DFT results

formula & space group & system & method & remark & result & lab value \\
\hline
ordered Rb₁.₅K₀.₅CuP & #6 & Ba substitutional on K, substituted fraction x = 1/6 & r2SCAN meta-GGA & - & unit cell dimension a 6.108 Å; b-axis lattice constant 5.862 Å; cell length c 6.651 Å; doped-site bond distance d_avg, averaged over the 15 nearest neighbours 3.712 Å; relative variation of the volume per atom -0.369 % & - \\
ScBiFe2O6 & R3 & Co substituting for Fe (site 2 of 2), 12.5% Co & GGA-PBEsol & - & density of electronic states g(E) within roughly 0.4 eV on either side of the Fermi level 0.440 states/eV per atom; spin polarization around the Fermi energy -83.62 %; total spin moment ms of the cell 23 μ_B; highest spin magnetic moment among all atomic sites 3.360 μ_B & - \\
Nb₃Te₄ & #176 & Mo substitutional on Nb, substituted fraction x = 1/12 & r2SCAN meta-GGA & - & density of electronic states g(E) within roughly 0.4 eV on either side of the Fermi level 0.382 states/eV per atom & - \\
ThZrTiO₆ & #8 & neutral antisite Ti on the Th sublattice, simulation box of 36 atoms & HSE06 hybrid DFT & - & average displacement of first-nearest-neighbor atoms away from the defect site -0.257 Å; maximum host-atom displacement 0.511 Å & - \\
ReO3-type CaZrF₆(110) surface & - & 12.0-Å-thick slab & HSE06 hybrid DFT & - & calculated minimum vertical band gap 7.970 eV & - \\
half-Heusler NaCdAs(110) surface & - & 9.2-Å-thick slab & HSE06 hybrid DFT & doubtful: it includes the strain energy of another functional's geometry & surface energy σ 0.35 J/m^2 & - \\
ScTl₂SbTe₄ & #10 & Cd substitutional on Tl (site 1 of 2), substituted fraction x = 1/8 & PET-MAD-S 1.6 (machine-learned potential) & - & substitutional energy 0.49 eV & - \\
alpha-V2O5 & Pmmn & H substituting for O (1-fold site), 1 in 20 & r2SCAN meta-GGA & doubtful: the cell isn't fully relaxed & calculated maximum bandgap in the neighbourhood of the Fermi energy 1.724 eV; calculated energy separation between the highest filled and lowest empty states 0.000 eV & undoped V2O5 (orthorhombic layered (Pmmn)): optical gap 2.3 eV (single crystal, 300 K, transmission EELS) \\